LAK gives CaFe2PAs in I4mm, No. 107 (-3% uniaxial strain parallel to [100]) a volume of 15.4 Å³ per atom. DFT (PBEsol) predicts that Hf2VTiN4 in Cmmm, No. 65 has a volume of 10.4 Å³ per atom. PBEsol+U gives LiPtO6Cl in P312, No. 149 a volume of 10.5 Å³ per atom. MACE-MPA-0 (machine-learned potential) gives zinc tin nitride (ZnSnN2) in R3m, No. 160 a volume of 14.1 Å³ per atom. DFT (PBEsol) gives 1T-LiTiSe2 a volume of 17.8 Å³ per atom. PBE+D3(BJ)-ATM gives MgZnAsF in P3m1, No. 156 (at p = 6 GPa) a volume of 18.3 Å³ per atom. MACE-MPA-0+D3(BJ) (machine-learned potential) predicts that silver sulfide (Ag2S) in Cmcm, No. 63 (initial space group Cmc21) (remark: doubtful: it relaxed to a cell whose proportions differ from the given one's by over 8%) has a volume of 19.1 Å³ per atom. Experiment gives Ag2S (P21/c) a volume of 17.97 Å³/atom (diffraction). DFT (PBEsol) gives Rb2PdF6 in Fm-3m, No. 225 (biaxial ε∥ = -3%, (001) plane) a volume of 16.8 Å³ per atom. Experimentally, unstrained Rb2PdF6 (Fm-3m) has a volume of 17.48 Å³/atom (diffraction). DFT (PBE) gives TiAg in P4/nmm, No. 129 a volume of 17.2 Å³ per atom. Experiment gives TiAg (P4/mmm) a volume of 17.17 Å³/atom (diffraction). DFT (PBEsol) gives KLaZr2O6 in Amm2 a volume of 13.9 Å³ per atom. PW91 predicts that Co4MgGe in P-6m2, No. 187 has a volume of 12.1 Å³ per atom. MACE-MPA-0 (machine-learned potential) predicts that Na2Li2OTe in R-3m has a volume of 20.9 Å³ per atom. DFT (PBE) predicts that ZrVC2 in R-3m has a volume of 10.9 Å³ per atom. DFT (PBEsol) predicts that ordered Zr0.5Ti0.5S2 in I-4m2, No. 119 (biaxial ε∥ = +2%, (110) plane) has a volume of 21.6 Å³ per atom. MACE-MPA-0 (machine-learned potential) predicts that Sc3TaO7 in C2221, No. 20 has a volume of 12.0 Å³ per atom. DFT (PBEsol) predicts that ordered Cd0.5Zn0.5S in Pm, No. 6 (biaxial ε∥ = +0.75%, (001) plane) has a volume of 22.1 Å³ per atom. BLYP gives InCuH2O2 in P-4m2, No. 115 (at p = 8 GPa) a volume of 10.7 Å³ per atom. DFT (PBE) predicts that Ag2InSb in P4/mmm, No. 123 has a volume of 22.2 Å³ per atom. DFT (PBE) gives Pt2NCl in P42, No. 77 (biaxial ε∥ = +1%, (001) plane) a volume of 21.3 Å³ per atom. PET-MAD-S 1.6 (machine-learned potential) gives NbVO5 in Cm, No. 8 (biaxial ε∥ = -1.2%, (001) plane) a volume of 13.0 Å³ per atom. rigid-ion Morse (force field) gives Mg6ZnO7 in C2/m, No. 12 a volume of 9.5 Å³ per atom. PET-MAD-S 1.6+D3(BJ) (machine-learned potential) gives CuC5N3H4S in P21, No. 4 a volume of 11.4 Å³ per atom. When CuC5N3H4S (P21) is measured, the volume is 12.08 Å³/atom (293 K, diffraction). DFT (PBEsol) predicts that Th2PdAu3 in P-6m2 has a volume of 21.6 Å³ per atom. MACE-MPA-0 (machine-learned potential) gives HfZrO4 in P-4m2 a volume of 11.5 Å³ per atom.